Simulation summary

Q: What does r2SCAN meta-GGA give for P substituting for N in MgGa2GeN4 (I-42m) (1 in 20) (remark: doubtful: the cell may not be fully relaxed)?
A: The unit-cell edge length a is 4.624 Å, the c-axis length is 8.906 Å, the average bond length at the dopant site (4 nearest neighbors) is 2.248 Å and the relative change in volume per atom is 3.240 %.

Task: estimate the DFT (PBEsol) result for hexagonal niobium monosulfide (NbS) (P6̄m2).
Answer: unit-cell edge length a 3.265 Å and c-axis length 3.286 Å
In the lab, it shows a = 3.32, c = 3.23 Å (WC type, S-poor, in equilibrium with Nb, X-ray powder diffraction).

Q: What does r2SCAN meta-GGA give for a Ba substitutional on La (Ba_La) (14-fold site) in monoclinic LaRhSn₂ (C2/m) (1 in 8)?
A: The unit-cell edge length a is 17.92 Å, the b-axis length is 9.715 Å, the c-axis length is 4.723 Å, the average bond length at the dopant site (14 nearest neighbors) is 3.647 Å and the relative change in volume per atom is 1.254 %.

Task: estimate the r2SCAN meta-GGA result for a Re substitutional on Cu (Re_Cu) in stannite copper cadmium germanium selenide (1 in 8).
Answer: unit-cell edge length a 5.791 Å, c-axis length 11.28 Å, average bond length at the dopant site (4 nearest neighbors) 2.376 Å and relative change in volume per atom 2.395 %

Task: estimate the r2SCAN+rVV10 result for a Cr substitutional on Ta (Cr_Ta) in 1T-tantalum disulfide (25% Cr).
Answer: unit-cell edge length a 3.385 Å, c-axis length 5.881 Å, average bond length at the dopant site (6 nearest neighbors) 2.409 Å and relative change in volume per atom -0.069 %

Task: estimate the HSE06 hybrid DFT result for Hg substituting for Zn in Zn2PN3 (Cmc21) (6.25% Hg).
Answer: unit-cell edge length a 9.398 Å, b-axis length 5.486 Å, c-axis length 4.951 Å, average bond length at the dopant site (4 nearest neighbors) 2.232 Å and relative change in volume per atom 1.496 %

Q: What does r2SCAN+D3(BJ) give for In substituting for Si in CdI2-type SiS2 (P-3m1) (1 in 9)?
A: The unit-cell edge length a is 3.314 Å, the c-axis length is 5.909 Å, the average bond length at the dopant site (6 nearest neighbors) is 2.522 Å and the relative change in volume per atom is 3.498 %.

Q: What does r2SCAN meta-GGA give for tetragonal Sc₅Ag₄Cd (P4/mmm)?
A: The unit-cell edge length a is 3.433 Å, the c-axis length is 17.28 Å, the ρ_calc is 6.269 g/cm3, the average nearest-neighbour interatomic distance is 2.963 Å and the mean Cd–neighbor distance (14 nearest neighbors) is 3.232 Å.

Task: estimate the r2SCAN+rVV10 result for a Fe substitutional on Mn (Fe_Mn) in triclinic H₄MnPO₅F (P1̄) (1 in 4).
Answer: unit-cell edge length a 5.419 Å, b-axis length 5.624 Å, c-axis length 7.860 Å, average bond length at the dopant site (6 nearest neighbors) 2.127 Å and relative change in volume per atom -0.980 %

Task: estimate the HSE06 hybrid DFT result for a Te substitutional on Zn (Te_Zn) in orthorhombic zinc silicon nitride (1 in 8).
Answer: unit-cell edge length a 5.294 Å, b-axis length 6.370 Å, c-axis length 5.086 Å and relative change in volume per atom 4.135 %

Task: estimate the r2SCAN meta-GGA result for monoclinic ScIr₂Co (C2/m).
Answer: unit-cell edge length a 5.621 Å, b-axis length 5.620 Å, c-axis length 3.700 Å, ρ_calc 13.87 g/cm3, average nearest-neighbour interatomic distance 2.715 Å and mean Sc–neighbor distance (12 nearest neighbors) 2.747 Å

Task: estimate the HSE06 hybrid DFT result for cubic Mg₂₆MnSe₂₇ (F4̄3m).
Answer: unit-cell edge length a 17.86 Å

Task: estimate the HSE06 hybrid DFT result for As substituting for P in CaTiP2O8 (C2/m) (1 in 6).
Answer: unit-cell edge length a 8.064 Å, b-axis length 5.256 Å, c-axis length 7.065 Å, average bond length at the dopant site (4 nearest neighbors) 1.679 Å and relative change in volume per atom 1.174 %

Task: estimate the DFT (PBEsol) result for Te substituting for I (site 1 of 2) in CsCrI3 (Pbcn) (1 in 24).
Answer: unit-cell edge length a 7.938 Å, b-axis length 13.82 Å, c-axis length 6.681 Å, average bond length at the dopant site (2 nearest neighbors) 2.647 Å and relative change in volume per atom -0.381 %

Task: estimate the r2SCAN meta-GGA result for monoclinic Ag₂CuPSe₄ (C2).
Answer: unit-cell edge length a 8.392 Å, b-axis length 10.58 Å, c-axis length 5.934 Å, ρ_calc 5.580 g/cm3, average nearest-neighbour interatomic distance 2.371 Å and mean P–neighbor distance (4 nearest neighbors) 2.250 Å

Task: estimate the r2SCAN meta-GGA result for hexagonal MgLaRu (P6̄2m).
Answer: unit-cell edge length a 7.303 Å, c-axis length 4.287 Å, ρ_calc 6.649 g/cm3, average nearest-neighbour interatomic distance 2.874 Å and shortest interatomic contact 2.753 Å

Task: estimate the r2SCAN meta-GGA result for tetragonal TaPd₉Zn₂ (P4/mmm).
Answer: unit-cell edge length a 3.898 Å and c-axis length 11.68 Å

Task: estimate the DFT (PBEsol) result for tetragonal Ca₂CuFeO₃S (P4/nmm).
Answer: unit-cell edge length a 3.746 Å, c-axis length 14.78 Å, ρ_calc 4.478 g/cm3, average nearest-neighbour interatomic distance 2.115 Å and shortest interatomic contact 1.887 Å
Experimentally, it has a = 3.829, c = 14.959 Å (300 K, synchrotron powder X-ray diffraction).

Q: What does r2SCAN meta-GGA give for monoclinic Al₄PAs₃ (Pm)?
A: The unit-cell edge length a is 6.524 Å, the b-axis length is 3.969 Å and the c-axis length is 6.873 Å.

Task: estimate the r2SCAN meta-GGA result for Sb substituting for Bi in TlCu2BiCl6 (R-3) (1 in 4).
Answer: unit-cell edge length a 6.922 Å, c-axis length 21.14 Å, average bond length at the dopant site (6 nearest neighbors) 2.680 Å and relative change in volume per atom -1.107 %

Q: What does r2SCAN meta-GGA give for Zr substituting for Al in purple plague (AuAl2) (Fm-3m) (1 in 32)?
A: The unit-cell edge length a is 6.034 Å, the average bond length at the dopant site (4 nearest neighbors) is 2.700 Å and the relative change in volume per atom is 1.202 %.

Q: What does DFT (PBEsol) give for hexagonal Hf₂AsP (P6₃/mmc)?
A: The unit-cell edge length a is 3.677 Å, the c-axis length is 12.48 Å, the ρ_calc is 10.52 g/cm3, the average nearest-neighbour interatomic distance is 2.588 Å and the shortest interatomic contact is 2.539 Å.

Q: What does r2SCAN meta-GGA give for orthorhombic SrCuBi (Cmcm)?
A: The unit-cell edge length a is 4.632 Å, the b-axis length is 8.016 Å, the c-axis length is 8.950 Å, the ρ_calc is 7.199 g/cm3, the average nearest-neighbour interatomic distance is 2.943 Å and the mean Bi–neighbor distance (3 nearest neighbors) is 2.673 Å.

Task: estimate the r2SCAN meta-GGA result for Se on a lattice site (Se_Sn) in α-tin (1 in 32).
Answer: unit-cell edge length a 6.575 Å, average bond length at the dopant site (4 nearest neighbors) 2.851 Å and relative change in volume per atom 0.377 %